Compound	Space group	Functional	Mean atomic volume [Å³ per atom]	lab value
AuCu3	P63/mmc	PBEsol	12.8	AuCu3 (Pm-3m): volume 13.08 Å³/atom (diffraction)